Calculated properties

We ran GGA-PBEsol on In2AlGaO6 (R3) (-3% biaxial strain in the (0001) plane) and found that its calculated band gap Eg is 2.12 eV.
We ran rev-vdW-DF2 on FeTe (Cmme) (-2.4% biaxial strain in the (001) plane) and found that its cell volume per atom is 21.2 A^3/atom. In the lab, unstrained FeTe (P63/mmc) shows a volume of 17.67 Å³/atom (diffraction).